Computed values

ZrTaNb4N6 (P3m1) by PBEsol -> enthalpy of formation -1.43 eV per atom
PbHfO<sub>2</sub>F<sub>2</sub> (#160) by PBE (remark: doubtful) -> effective mass of electrons 0.50 m_0
AuCu3-type ThSn3 (Pm-3m) by optB86b-vdW -> Poisson's ratio (Voigt–Reuss–Hill average) 0.307, polycrystalline longitudinal elastic wave velocity v<sub>l</sub> 3.562 km s⁻¹, aggregate shear-wave velocity V<sub>S</sub> 1.881 km s⁻¹, Debye temperature derived from elastic moduli 210.2 K
RuCo<sub>2</sub>NiSi<sub>8</sub> (#47) by PBE -> D(E) averaged from about 0.4 eV below to about 0.4 eV above E<sub>F</sub> 0.344 states/eV per atom
TiNbAs<sub>2</sub>Cl<sub>2</sub> (#10) by SevenNet-l3i5 (machine-learned potential) -> average volume per atom 20.8 Å3/atom
Cd<sub>3</sub>Mg<sub>4</sub>S<sub>4</sub>Se<sub>3</sub> (#160), (11-20) plane strained biaxially by -2.4% by PET-OMat-S (machine-learned potential) -> energy relative to the unstrained structure 7.292 meV atom⁻¹, mean biaxial stress (tension positive) -1.867 GPa
HgCd<sub>2</sub>STe<sub>2</sub> (#156) by Stillinger-Weber (force field) -> average volume per atom 30.6 Å3/atom
GeSi<sub>13</sub> (#8) by MACE-MPA-0 (machine-learned potential) -> enthalpy of formation 0.00 eV per atom
TiTaSi<sub>4</sub> (#22), uniaxial strain ε = +4.5% along [100] by PET-OMat-S (machine-learned potential) -> energy relative to the unstrained structure 24.57 meV atom⁻¹, σ (uniaxial, tension positive) 11.48 GPa
ordered Ta<sub>0.75</sub>Nb<sub>0.25</sub>C (#65), uniaxial strain ε = -3% along [010] by PBE -> average volume per atom 11.0 Å3/atom
Ba<sub>2</sub>YNbO<sub>6</sub> (#225), biaxially strained by +2% in the (111) plane, cell otherwise fixed by LAK -> energy relative to the unstrained structure 12.04 meV atom⁻¹, mean biaxial stress (tension positive) 6.070 GPa
cubic CsHgCl3 (Pm-3m) by PBEsol+D3 -> lowest q = 0 optical phonon frequency ν<sub>opt</sub> (minus sign if imaginary) 38.58 1/cm
Mn2CuAuIn8 (P422) by PBE -> average volume per atom 21.4 Å3/atom
CdAlS<sub>2</sub>Cl (#10) by LDA -> effective mass of electrons 0.24 m_0
W3MoS4Se4 (Pm), +1.5% uniaxial strain along [010], other dimensions held by HSE06@PBE -> calculated band-gap energy 1.19 eV
LiCaGaP<sub>2</sub> (#119) by PBEsol -> density 3.304 g/cm³, mean nearest-neighbour (NN) spacing 2.572 Å, a-axis length 3.807 Å, unit cell dimension c 12.39 Å, mean Ca-site bond distance (CN = 8) 3.122 Å
cubic perovskite KNiF<sub>3</sub> by LDA -> maximum atom-resolved spin moment 1.433 μB; vs lab value: ordered moment = 2.2 μB (cubic, for Ni, 4.2 K)
Y<sub>2</sub>Sc<sub>2</sub>InN<sub>5</sub> (#160), (0001) plane strained biaxially by +1.5% by PBEsol -> effective mass of electrons 0.35 m_0
NaCu3Cr2F12 (Cmmm) by PBE+U -> maximum atom-resolved spin moment 2.940 μB
Ga2PSb (P3m1), on the lattice of In2PSb by MS2 -> D(E) averaged from about 0.2 eV below to about 0.2 eV above E<sub>F</sub> 0.081 states/eV per atom
Sr2HfMnO6 (I4/m) by PBEsol -> enthalpy of formation -2.88 eV per atom
Sr<sub>2</sub>GaTaO<sub>6</sub> (#87), uniaxial strain ε = -1% along [001] by PET-OMat-S (machine-learned potential) -> average volume per atom 12.6 Å3/atom; vs lab value: unstrained Sr2GaTaO6 (I4/m): volume = 12.27 Å³/atom (298 K, diffraction)
NbAl (#123) by PBEsol -> elastic modulus C<sub>44</sub> 108.7 GPa
AlB3N4 (Pm) by GLLB-SC (remark: doubtful) -> directionally averaged hole effective mass (harmonic mean) 0.921 m_0